DFT results

Calculations on YAlN2 in P3m1 (-0.8% biaxial strain in the (0001) plane) with PBEsol yield a directional harmonic mean hole mass ⟨1/mh*⟩⁻¹ of 1.502 m_e, an E_strained − E_unstrained of 1.087 meV/atom and a half-trace of the in-plane stress tensor (compression negative) of -1.360 GPa.
Calculations on Sr2PbTiO6 in P4mm (+3% shear strain between [110] and [001]) with PBE yield a me* of 0.34 m_e.
Calculations on Mg2Zn2SeTe3 in Pm (+1% biaxial strain in the (001) plane) with PBEsol yield a lattice constant a of 7.543 Å, a lattice parameter b of 4.369 Å, a c-axis length of 7.546 Å, a ρ of 4.537 g/cm³, a mean nearest-neighbor separation of 2.614 Å and a minimum first-shell distance around Se of 2.533 Å.
With PBE+U, we obtain for Rb3Mn2VO6 in P-1 a magnetization M of 0.00 μ_B/atom.
Calculations on Cd3Al in P4/mmm (on the lattice of Ga3Al) with LDA (remark: doubtful) yield an average vF of 11.64 10⁵ m/s.
With PBEsol, we obtain for SrSi6N8 in Imm2 a me* of 1.59 m_e.
With SevenNet-l3i5 (machine-learned potential), we obtain for M'-LuTaO4 (+1.5% uniaxial strain along [010]) a volume per atom of 12.7 Å³ per atom. Experimentally, unstrained LuTaO4 (P2/c) has a volume of 11.92 Å³/atom (diffraction).
Calculations on B2 YZn in Pm-3m with PBE yield a θD from elastic constants of 284.2 K. Experiment gives it a Debye temperature of 306.8 K (single crystal, from elastic constants, single-crystal elastic constants).
With PET-MAD-S 1.6 (machine-learned potential), we obtain for Ir2PtPdSi4 in Pm (-3.6% biaxial strain in the (001) plane, other dimensions held) an E_strained − E_unstrained of 55.77 meV/atom and a half-trace of the in-plane stress tensor (compression negative) of -18.75 GPa.
With PBEsol, we obtain for NaC in I41/acd a volume per atom of 17.6 Å³ per atom. Measurements on NaC (I41/acd) find a volume of 18.01 Å³/atom (diffraction).
Calculations on wurtzite CuI in P6_3mc (+1% uniaxial strain along [0001]) with PBE yield a lowest optical-branch frequency at the BZ center (negative for an imaginary mode) of 41.75 cm^-1.
With PBE, we obtain for CdHgMg2Se4 in Pmm2 (remark: doubtful) a directional harmonic mean hole mass ⟨1/mh*⟩⁻¹ of 0.281 m_e.
With PBE, we obtain for La2SO6 in C2/c (-0.8% biaxial strain in the (010) plane) a me* of 2.00 m_e.
Calculations on B3Al3As3Bi2Sb in Cm with MACE-MPA-0 (machine-learned potential) yield a volume per atom of 21.8 Å³ per atom.
With PET-OMAD-S (machine-learned potential), we obtain for Ta3MoSe6 in R3 a compression modulus of 123 GPa.
With PBE+D3(BJ), we obtain for 2H-WSe2 (-2.4% uniaxial strain along [0001]) an E_strained − E_unstrained of 2.879 meV/atom and a longitudinal stress in uniaxial tension (+) or compression (−) of -1.982 GPa.